When Y5Fe2Te2 (Cmcm) is measured, the volume is 25.20 Å³/atom (diffraction). orthorhombic Y5Fe2Te2 in Cmcm, orthorhombic (non-spin-polarized) was studied in DFT (r2SCAN), where its volume equals 26.9 Å³ per atom.

Within r²SCAN+U, Sr7Cu8MgO16 in C2/m is found to have a volume of 12.8 Å³ per atom.

GdTe3 in Cmcm was studied in optB86b-vdW, where its volume equals 30.1 Å³ per atom.

Within hybrid DFT (HSE06), orthorhombic BaPbTi2O6 in Pmm2, orthorhombic is found to have a volume of 13.4 Å³ per atom.

Within DFT (r2SCAN), monoclinic LaBi3S6 in P21/m, monoclinic is found to have a volume of 25.2 Å³ per atom.

Within DFT (r2SCAN), rhombohedral Li5Bi in R-3m, rhombohedral is found to have a volume of 19.4 Å³ per atom.

Within DFT (r2SCAN), orthorhombic Ti5GeSi2 in Cmcm, orthorhombic is found to have a volume of 15.6 Å³ per atom.

monoclinic Ba2AlTe4 in P21/m, monoclinic was studied in r²SCAN+rVV10, where its volume equals 36.4 Å³ per atom.

In the lab, BiTaO4 (Pnna) shows a volume of 13.72 Å³/atom (diffraction). Within hybrid DFT (HSE06), β-bismuth tantalate is found to have a volume of 13.7 Å³ per atom.

In the lab, SmCoGa4 (Cmcm) shows a volume of 17.32 Å³/atom (293 K, diffraction). orthorhombic SmCoGa4 in Cmcm, orthorhombic was studied in DFT (r2SCAN), where its volume equals 17.1 Å³ per atom.

monoclinic Ba6AgO2 in C2/c, monoclinic was studied in r²SCAN+rVV10, where its volume equals 44.7 Å³ per atom.

In the lab, Nb3Au2 (I4/mmm) shows a volume of 17.34 Å³/atom (diffraction). tetragonal Nb3Au2 in I4/mmm, tetragonal was studied in r²SCAN+rVV10, where its volume equals 17.5 Å³ per atom.